According to PW91, trigonal VNbTaN3 (space group P3m1, no. 156) (+2.4% biaxial strain in the (0001) plane) (remark: doubtful) has a N(E) within ~0.2 eV of EF of 0.151 states/eV per atom.
At the MACE-MPA-0 (machine-learned potential) level, hexagonal Al3InC3 (space group P-6m2, no. 187) shows an average volume per atom of 13.7 Å³ per atom.
At the PET-OMat-S (machine-learned potential) level, cubic Cu2Co (space group Fm-3m, no. 225) (remark: without LO-TO splitting) shows a highest Γ-point phonon frequency of 249 cm⁻¹.
At the r²SCAN level, Ga7Te10 (space group R32) (+1.2% uniaxial strain along [1-100]) shows an average volume per atom of 32.8 Å³ per atom. As measured, unstrained Ga7Te10 (R32) has a volume of 31.10 Å³/atom (diffraction).
According to HSE06@PBE, a free-standing 2D crystal of Sb2S3 has an E_vac − E_CBM of 4.17 eV.
According to MS2, T1-phase NbNaO3 (-3% biaxial strain in the (001) plane) has an average electron effective mass of 0.43 m_e.
At the GGA-PBEsol level, a sheet of InS (on the lattice of InSe) shows an ionization potential (IP) of 5.72 eV.
At the revTPSS level, TaNbCN (space group R3m) (remark: doubtful: it includes the strain energy of another functional's geometry) shows a formation energy from the elements of -0.91 eV per atom.
At the GGA-PBE level, K3BiSbCl9 (space group P3m1) shows a formation energy from the elements of -1.41 eV per atom.
At the GGA-PBEsol level, rhombohedral FeNi3 (space group R-3m, no. 166) (-1% biaxial strain in the (0001) plane) shows an out-of-plane strain ε⊥ for the (0001) orientation of 0.528 %.
According to GGA-PBEsol, KTaO3 (space group Pm-3m) has a Voigt–Reuss–Hill shear modulus of 128.9 GPa, an E_VRH of 319.1 GPa, a highest phonon frequency at q = 0 for the cell used in the calculation of 917.0 cm⁻¹, a Poisson's ratio (Voigt–Reuss–Hill average) of 0.238, an aggregate compressional wave velocity VP of 7.302 km/s and an isotropic aggregate VS of 4.280 km/s. Measurements on it find a shear modulus of 124 GPa, a Young's modulus of 316 GPa and a Poisson's ratio of 0.27.
According to r²SCAN, C49 HfSi2 (space group Cmcm, no. 63) has a N(E) within ~0.2 eV of EF of 0.225 states/eV per atom.
At the GGA-PBEsol level, tetragonal NiCoFe2 (space group P4/mmm, no. 123) shows an average volume per atom of 11.0 Å³ per atom.
According to rev-vdW-DF2, rhombohedral In4C2Ge (space group R3m, no. 160) has a formation energy from the elements of 0.80 eV per atom.
According to GGA-PBEsol, orthorhombic Hf2SrBaO6 (space group Cmmm, no. 65) has a calculated Eg of 3.46 eV.
At the PET-OMAD-S (machine-learned potential) level, beta-Cr2N (space group P-31m, no. 162) (+1.5% biaxial strain in the (0001) plane) shows an average volume per atom of 9.4 Å³ per atom. In the lab, unstrained Cr2N (P-31m) shows a volume of 9.97 Å³/atom (diffraction).
According to PBE+SOC, rock-salt RbBr (space group Fm-3m) (at 1 GPa) has a direction-averaged hole mass mh (harmonic mean) of 1.318 m_e.
According to PET-OMAD-S (machine-learned potential), orthorhombic Ru3NbTaTi (space group Amm2, no. 38) has a formation energy from the elements of -0.41 eV per atom.
According to PBEsol+D3(BJ)-ATM, hexagonal TaMo3S8 (space group P-6m2, no. 187) has a N(E) within ~0.4 eV of EF of 0.175 states/eV per atom.
According to r2SCAN+D3(BJ), tetragonal ZnSn2CuO4 (space group P4/nmm, no. 129) has a N(E) within ~0.4 eV of EF of 0.181 states/eV per atom and an electron spin polarization in an energy window around EF of -15.02 %.
At the PET-OMat-S (machine-learned potential) level, rhombohedral Na6CSe (space group R-3m, no. 166) shows an incompressibility of 10 GPa.
At the LDA level, orthorhombic CrVRbO6 (space group Imma, no. 74) shows a direction-averaged hole mass mh (harmonic mean) of 0.863 m_e.
At the GGA-PBEsol level, MgAl (space group R-3m) (+0.5% uniaxial strain along [1-100]) shows a N(E) within ~0.2 eV of EF of 0.413 states/eV per atom, an average electron speed at the Fermi level of 11.82 10⁵ m/s, a strain energy per atom of 0.113 meV/atom and a σ_uniaxial (tensile > 0) of 0.393 GPa.
At the LDA level, orthorhombic SnZrPb2O6 (space group Amm2, no. 38) (remark: doubtful: it includes the strain energy of another functional's geometry) shows a formation energy from the elements of -2.13 eV per atom.